Formula & Space group & Theory & Volume per atom [Å³/atom] & experiment \\
\hline
AsO2 & Pmna & r2SCAN+D3(BJ) & 13.0 & AsO2 (Pnma): volume = 13.63 Å³/atom (diffraction) \\